DFT results

AuCu3-type YIn3 (space group Pm-3m) | GGA-PBE | volume per atom: 25.2 Å3/atom [measured: volume 24.33 Å³/atom (diffraction)]
SrPdSi₃ (space group I4mm, No. 107) | r2SCANh | volume per atom: 18.5 Å3/atom
Ge3HS5Cl (space group P1) | r2SCAN+D4 | calculated minimum vertical gap of the isolated monolayer minus its band gap: 0.00 eV | ionisation energy of a free-standing layer: 6.66 eV | ΔE_vac across an isolated layer: 0.91 eV | calculated band gap increase from bulk to freestanding monolayer: 0.11 eV | isolated-layer net areal moment density m/A: 0 μB per nm²
Sn₂OI₂ (space group Ibam, No. 72) | HSE | calculated energy band gap: 2.14 eV
orthorhombic bismuth chromite | PBEsol+DMFT at 600 K, paramagnetic | largest unscreened (instantaneous) local moment along one axis within DMFT: 3.04 Bohr magnetons | largest PM-state long-lived site magnetic moment along one axis calculated with DMFT: 2.9 Bohr magnetons | calculated energy gap of the paramagnetic state from dynamical mean-field theory: 2.5 eV [measured: BiCrO3 (monoclinic distorted perovskite, C2/c): band gap 1.4 eV (powder, soft X-ray emission and absorption)]
LiAgAl₂Se₄ (space group I4̄, No. 82) | HSE | calculated min. direct gap: 3.18 eV
Th₃CO₄ (space group R3̄m, No. 166) | r²SCAN | volumetric mass density: 10.06 g/cm3 | ΔE vs. competing phases: 33 meV atom⁻¹ | E_coh: 7.82 eV/atom
Y(OH)₂F (space group P2₁/m, No. 11) | r2SCAN+rVV10 | volumetric mass density: 4.17 g/cm3 | ΔE vs. competing phases: -14 meV atom⁻¹ | E_coh: 5.30 eV/atom
FeCrI2F2 (space group Pmna) | r2SCAN+U | max. atomic moment: 3.38 Bohr magnetons | μ_0M_s: 0.00 T | magnetic energy difference ΔE = E_other − EFM (lowest-energy other order): -11 meV per magnetic atom
MnVO₃-II | r2SCAN+U | formation enthalpy: -2.29 eV/atom
GdPtIn (space group P6̄2m, No. 189) | r²SCAN | bulk modulus B0: 107 GPa
NaBa₂Ta₃O₁₀ (space group I4̄m2, No. 119) | HSE | calculated energy band gap: 3.41 eV
NaFeF4 (space group R-3) | r²SCAN | max. atomic moment: 4.00 Bohr magnetons | μ_0M_s: 0.00 T | magnetic energy difference ΔE = E_other − EFM (lowest-energy other order): -120 meV per magnetic atom
iron orthoniobate (space group P4̄2₁m, No. 113) | r2SCAN+U | max. atomic moment: 3.99 Bohr magnetons | μ_0M_s: 0.00 T | magnetic energy difference ΔE = E_other − EFM (lowest-energy other order): -90 meV per magnetic atom
Mg₃Zr₅Cu₂Cd₂ (space group F4̄3m, No. 216), non-spin-polarized | r²SCAN | formation enthalpy: -0.07 eV/atom
Ba3Ti2O7 (space group Fmm2) | r²SCAN | magnetization M: 0.00 μ_B/atom
Cr₃ReB₂ (space group Pmc2₁, No. 26) | r²SCAN | magnetization M: 0.00 μ_B/atom
BaBe₂N₂ (space group P4/mbm, No. 127) | r2SCAN+rVV10 | magnetization M: 0.00 μ_B/atom
YPO4 (space group P6422) | HSE | calculated min. direct gap: 7.26 eV [measured: YPO4 (I41/amd): optical gap 8.55 eV (powder, 7 K, exciton peak in VUV luminescence excitation spectrum)]
Sr2Pb (space group Fm-3m) | HSE | calculated energy band gap: 0.74 eV
YbPdAl2 (space group Cmcm), no spin | r²SCAN | calculated energy band gap: 0.00 eV
MgOsSi(100) (space group Pnma, No. 62) | r²SCAN | surface energy per unit area: 1.82 J/m^2
Eu₃PbN (space group Pm3̄m, No. 221) | r2SCAN+rVV10 | max. atomic moment: 6.54 Bohr magnetons | μ_0M_s: 1.85 T | absolute DOS spin polarization at EF: 95 % | magnetic energy difference ΔE = E_other − EFM (lowest-energy other order): 7 meV per magnetic atom
KLuHf₂O₆ (space group P3̄m1, No. 164) | GGA-PBE | volume per atom: 13.2 Å3/atom